Calculated properties

With MACE-MPA-0 (machine-learned potential), we obtain for C1 K6 Se1 (C2/m) a V/N of 46.7 A^3/atom.

With PET-MAD-S 1.6 (machine-learned potential), we obtain for WTeCrMoO12 (P4) a V/N of 12.6 A^3/atom.

Calculations on Ni1 Si1 V1 (F$\bar{4}$3m) with PET-OMat-S (machine-learned potential) yield a V/N of 13.6 A^3/atom.

Calculations on As1 Cs2 I1 Mg1 (Cc) with DFT-LDA yield a V/N of 39.8 A^3/atom.

Calculations on Ba1 Ge4 Rh4 Sr1 (C2/m) with DFT (PBEsol) yield a V/N of 19.4 A^3/atom.

With MACE-MPA-0 (machine-learned potential), we obtain for B2 CoFe (Pm-3m) a V/N of 11.7 A^3/atom. Measurements on it find a volume of 11.66 Å³/atom (diffraction).

Calculations on Al1 N4 Sc2 Y1 (P2/m) with DFT (r2SCAN) yield a V/N of 11.6 A^3/atom.

Calculations on ordered Mg$_{0.5}$Zn$_{0.5}$O (P$\bar{4}$m2) with MACE-MPA-0 (machine-learned potential) yield a V/N of 12.3 A^3/atom.

Calculations on iron(III) tantalate (C2/m) with PET-OMat-S (machine-learned potential) yield a V/N of 13.2 A^3/atom.

With r2SCAN+D3(BJ), we obtain for chalcopyrite copper gallium diselenide a V/N of 21.5 A^3/atom. When CuGaSe2 (I-42d) is measured, the volume is 21.76 Å³/atom (293 K, diffraction).

Calculations on tistarite (titanium(III) oxide) with SevenNet-l3i5 (machine-learned potential) yield a V/N of 10.6 A^3/atom. When it is measured, the volume is 10.44 Å³/atom (diffraction).

With DFT (r2SCAN), we obtain for In5AlAsNSb4 (Pm) a V/N of 29.1 A^3/atom.

With PET-OMat-S (machine-learned potential), we obtain for Pd1 Sn4 (Ccce) a V/N of 24.9 A^3/atom. When Pd1 Sn4 (Ccce) is measured, the volume is 23.55 Å³/atom (diffraction).

Calculations on Al1 Ga3 Mg1 O8 Zn1 (R3m) with DFT (PBEsol) yield a V/N of 10.2 A^3/atom.

Calculations on alpha-tantalum hemicarbide with PET-OMat-S (machine-learned potential) yield a V/N of 13.9 A^3/atom. When it is measured, the volume is 13.77 Å³/atom (293 K, diffraction).

Calculations on Ga3 In3 P2 Sb4 (Cm) with MACE-MPA-0+D3(BJ) (machine-learned potential) yield a V/N of 28.4 A^3/atom.

With PET-OMat-S (machine-learned potential), we obtain for Co2 W1 (Fd$\bar{3}$m) a V/N of 12.0 A^3/atom.

Calculations on ordered Ge$_{0.5}$Si$_{0.5}$O$_2$ (Cmmm) with PET-OMat-S (machine-learned potential) yield a V/N of 8.9 A^3/atom.

Calculations on rock salt yttrium nitride with DFT (PBEsol) yield a V/N of 14.3 A^3/atom. As measured, it has a volume of 14.50 Å³/atom (diffraction).

With CHGNet 0.3.0 (machine-learned potential), we obtain for sodium bismuth sulfide (R$\bar{3}$m) a V/N of 24.3 A^3/atom.

Calculations on BaZn2Sn2 (P4/nmm) with DFT (PBEsol) yield a V/N of 24.7 A^3/atom. In experiments on it, the volume is 24.92 Å³/atom (diffraction).

With DFT (PBE), we obtain for hexagonal close-packed lutetium a V/N of 29.2 A^3/atom. Measurements on Lu (P63/mmc) find a volume of 29.69 Å³/atom (diffraction).

With DFT (r2SCAN), we obtain for Ag2 Cu1 In3 Ni6 (P$\bar{6}$m2) a V/N of 15.8 A^3/atom.

Calculations on HfSnGe2O8 (I-4m2) with MACE-MPA-0 (machine-learned potential) yield a V/N of 11.9 A^3/atom.

With PBE+D3(BJ), we obtain for Hf1 Se6 Sn2 (C2/m) a V/N of 25.4 A^3/atom.

With DFT (r2SCAN), we obtain for In2 Ni3 Sb2 (C2/m) a V/N of 18.0 A^3/atom.

Calculations on ordered In$_{0.5}$Ga$_{0.5}$As (P3m1) with DFT (PBE) yield a V/N of 26.7 A^3/atom.

With SevenNet-l3i5 (machine-learned potential), we obtain for Ga1 Ge1 O7 Sc1 Si1 (P1) a V/N of 11.7 A^3/atom.

Calculations on tantalum pentoxide (C2/m) with DFT-LDA yield a V/N of 13.2 A^3/atom. Measurements on Ta2O5 (Pmmm) find a volume of 12.73 Å³/atom (diffraction).

Calculations on cubic cesium hexafluoroaluminate with r2SCAN+rVV10 yield a V/N of 19.4 A^3/atom. Measurements on it find a volume of 20.26 Å³/atom (diffraction).

With AM05, we obtain for Mg1 Se1 Sr1 Te1 (R3m) a V/N of 28.3 A^3/atom.

Calculations on Al6 Cu1 (C2/m) with EAM (force field) yield a V/N of 14.7 A^3/atom.